Simulation summary

[r2SCAN meta-GGA] Dy5 In2 Ir2 Lu3 (F4̄3m, #216): formation energy = -0.68 eV/atom
[HSE06 hybrid DFT] K2 O2 Zn1 (Ibam, #72): formation energy = -1.32 eV/atom
[r2SCAN+rVV10] NaSnP (Pnma): formation energy = -0.28 eV/atom
[r2SCAN+rVV10] Pt14Te25 (P3): formation energy = -0.40 eV/atom
[r2SCAN meta-GGA] Hf12N13 (P-1): formation energy = -1.90 eV/atom
[r2SCAN meta-GGA] B3AsO6 (Pa-3): formation energy = -2.20 eV/atom
[optB86b-vdW] GaSe (P-6m2): formation energy = -0.56 eV/atom; vs observed: formation enthalpy -159 kJ/mol (298 K)
[r2SCAN meta-GGA] Ba3GeNb32O56 (Pm): formation energy = -2.71 eV/atom
[r2SCAN meta-GGA] B1 Fe3 Pt1 (Pm3̄m, #221): formation energy = 0.04 eV/atom
[r2SCAN meta-GGA] As1 Au1 Ba1 (P6₃/mmc, #194): formation energy = -1.09 eV/atom
[r2SCAN+rVV10] zinc tin phosphide (R3m, #160): formation energy = -0.21 eV/atom; vs observed: ZnSnP2 (I-42d): formation enthalpy -86.6 kJ/mol
[HSE06 hybrid DFT] Cs2 Hf1 O3 (P6₃/mcm, #193): formation energy = -2.29 eV/atom